Calculations on Ni4In7Sb (R3m) (+2.4% biaxial strain in the (0001) plane) with DFT (LDA) yield an atomic volume of 19.2 A^3/atom.

Calculations on W2GeSiO8 (Pmmm) (+4.5% shear strain between [001] and [100]) with DFT-PBE yield a theoretical VBM–CBM gap of 0.00 eV.

With optB88-vdW, we obtain for orthorhombic Pb3S2Se (Immm) (uniaxial strain ε = -0.75% along [100]) a lowest optical-branch frequency at the BZ center (negative for an imaginary mode) of -25.42 cm^-1.

With DFT-PBE, we obtain for orthorhombic CdHgMg2Se4 (Pmm2) (shear strain of +3% between the [010] and [100] directions) a lowest optical-branch frequency at the BZ center (negative for an imaginary mode) of 28.20 cm^-1.

Experimentally, Ge2N2O (Cmc21) has a volume of 13.68 Å³/atom (diffraction). Calculations on orthorhombic Ge2N2O (Imm2) with SevenNet-l3i5 (machine-learned potential) yield an atomic volume of 14.2 A^3/atom.

With HSE06@PBE, we obtain for monoclinic Ga8Se7S (Cm) (shear strain of +0.75% between the [100] and [010] directions) a theoretical Eg^dir of 1.574 eV.

Experiment gives TiO2 (I41/amd) a volume of 12.01 Å³/atom (diffraction). With SevenNet-l3i5 (machine-learned potential), we obtain for anatase titania an atomic volume of 11.7 A^3/atom.

In the lab, Sn (I41/amd) shows a shear modulus of 20.8 GPa. In the lab, Sn (β, I41/amd) shows a Young's modulus of 50 GPa. With DFT (r2SCAN), we obtain for bct tin (I4/mmm) a D(E) averaged from about 0.2 eV below to about 0.2 eV above EF of 0.522 states/eV per atom, an average band velocity magnitude at EF of 15.57 10⁵ m/s, a Voigt–Reuss–Hill shear modulus of 10.73 GPa, a Young's modulus (Voigt–Reuss–Hill average) of 30.08 GPa, an elastic stiffness coefficient c11 of 58.05 GPa and an elastic stiffness coefficient c12 of 42.56 GPa.

Calculations on hexagonal GaBNAs (P-6m2) with DFT (LDA) (remark: without LO-TO splitting) yield an ω_max(Γ) of 930 cm^-1.

Calculations on tetragonal K2CaSiO4 (I-42m) with PBE0@PBE yield a theoretical Eg^dir of 6.272 eV.

With DFT-PBE, we obtain for trigonal WMo3N4 (P-3m1) a lowest optical-branch frequency at the BZ center (negative for an imaginary mode) of 88.09 cm^-1.

With DFT-PBEsol, we obtain for rhombohedral Ti4MoN5 (R-3m) (remark: doubtful: it includes the strain energy of another functional's geometry) a ΔHf of -1.86 eV/atom.

Experiment gives NbN (Fm-3m) a volume of 10.47 Å³/atom (diffraction). With DFT-PBE, we obtain for hexagonal niobium mononitride (P63mc) an atomic volume of 13.2 A^3/atom.

Experiment gives Ag2Te (P21/c) a formation enthalpy of -37.2 kJ/mol (298 K). With DFT (r2SCAN), we obtain for tetragonal silver(I) telluride (I4/mmm) a ΔHf of -0.05 eV/atom.

With DFT-PBEsol, we obtain for cubic Sr3AsCl3 (Pm-3m) (in the unit cell of Sr3PCl3) a lowest optical-branch frequency at the BZ center (negative for an imaginary mode) of 58.22 cm^-1, an average electronic part of the relative permittivity of 4.657, a long-wavelength index of refraction (isotropic average) of 2.158 and an optical anisotropy Δn (ne − no) of 0.000.

With mBJ, we obtain for rhombohedral Ag6SiCrO8 (R3) a theoretical Eg^dir of 1.007 eV.

With DFT-PBE, we obtain for hexagonal WTaSi2 (P-6m2) a ΔHf of -0.17 eV/atom.

With DFT (r2SCAN), we obtain for trigonal Pd4Au3Ag2In3 (P-3m1) (pressure: 6 GPa) a cell parameter a of 4.539 Å, a lattice constant c of 11.18 Å, a D_calc of 13.13 g/cc, a ⟨dNN⟩ of 2.741 Å, a shortest Au–neighbor distance in the first coordination shell of 2.743 Å and a longest Au bond length in the first coordination shell of 3.223 Å.

With PET-OMat-S+D3(BJ) (machine-learned potential), we obtain for trigonal MgCd3Zn2S6 (P3m1) (biaxially strained by +1% in the (0001) plane) an E_strained − E_unstrained of 1.446 meV atom⁻¹ and a mean in-plane stress (negative in compression) of 1.020 GPa.

With rev-vdW-DF2, we obtain for rhombohedral GaVSn2 (R3m) a D_calc of 7.065 g/cc, a ⟨dNN⟩ of 2.824 Å, a cell parameter a of 3.076 Å, a lattice constant c of 30.81 Å and a first-shell ⟨d⟩ at the Sn site of 3.169 Å.

When unstrained FeNi3 (Pm-3m) is measured, the volume is 11.14 Å³/atom (diffraction). Calculations on awaruite (FeNi3) (biaxially strained by +1% in the (001) plane) with EAM (force field) yield an atomic volume of 10.5 A^3/atom.

Experiment gives CoBr2 (P-3m1) an ordered moment of 2.86 μB (for Co, 4.2 K). Calculations on CoBr2 (P-3m1) with vdW-DF2 yield a largest on-site spin moment of 2.503 μ_B.

Calculations on a sheet of Mo2SeS3 (+1.2% uniaxial strain along a shortest lattice vector) with DFT-PBEsol yield a conduction-band effective mass of 0.48 m_0.

Calculations on PdCoSi4 (P4/mmm) (+0.75% biaxial strain in the (001) plane) with DFT-PBEsol yield a lowest optical-branch frequency at the BZ center (negative for an imaginary mode) of 145.2 cm^-1.

With DFT-PBEsol, we obtain for Fe2Co3Ni3 (Pmc21) (+3.6% shear strain between [001] and [010]) a D(E) averaged from about 0.4 eV below to about 0.4 eV above EF of 0.924 states/eV per atom, a near-EF spin polarization of -42.74 %, a largest on-site spin moment of 2.650 μ_B, an E_strained − E_unstrained of 2.617 meV atom⁻¹ and a shear stress of 2.150 GPa.

Calculations on trigonal GaAlN2 (P3m1) (uniaxial strain ε = +2.4% along [1-100]) with SevenNet-0 (machine-learned potential) yield an atomic volume of 11.3 A^3/atom.

Calculations on orthorhombic B3P2Sb (Imm2) with DFT-PBE yield a transverse sound velocity vt of the polycrystalline aggregate of 5.389 km s⁻¹ and a Debye temperature (elastic) of 736.9 K.

With DFT (r2SCAN), we obtain for cubic perovskite sodium antimonate (remark: without LO-TO splitting) an ω_max(Γ) of 775 cm^-1.

Calculations on GaAlBi2 (P3m1) with DFT-PBEsol yield an atomic volume of 31.9 A^3/atom.

Calculations on ScInN2 (R-3m) (+3% biaxial strain in the (10-10) plane, other dimensions held) with PET-OMAD-S+D3(BJ) (machine-learned potential) yield an E_strained − E_unstrained of 27.62 meV atom⁻¹ and a mean in-plane stress (negative in compression) of 11.89 GPa.

With SevenNet-l3i5 (machine-learned potential), we obtain for monoclinic FeCoNi2 (C2/m) a Voigt–Reuss–Hill shear modulus of 80.61 GPa, a Young's modulus (Voigt–Reuss–Hill average) of 210.7 GPa, a Poisson's ratio from the Hill-averaged bulk and shear moduli of 0.307, a polycrystalline P-wave velocity of 5.707 km s⁻¹, a transverse sound velocity vt of the polycrystalline aggregate of 3.011 km s⁻¹ and a Debye temperature (elastic) of 452.9 K.

Calculations on trigonal AlB2As3 (P3m1) (biaxially strained by -0.8% in the (0001) plane) with DFT (LDA) yield an atomic volume of 16.2 A^3/atom.